{"compound": "Al₃CuPt", "space_group": "P3m1", "system": "+2% (0001) biaxial strain", "method": "PET-OMAD-S (machine-learned potential)", "average volume per atom [A^3/atom]": 15.8}
{"compound": "C15 NbCr2", "space_group": "Fd-3m", "method": "PET-OMat-S (machine-learned potential)", "average volume per atom [A^3/atom]": 14.0, "experimental value": "volume 14.13 Å³/atom (diffraction)"}
{"compound": "NaSrIn3P4", "space_group": "P-43m", "system": "+1% biaxial strain in the (001) plane", "method": "DFT-PBE", "average volume per atom [A^3/atom]": 28.7}
{"compound": "Nb₂TaN₃", "space_group": "Immm", "method": "DFT-PBE", "average volume per atom [A^3/atom]": 10.8}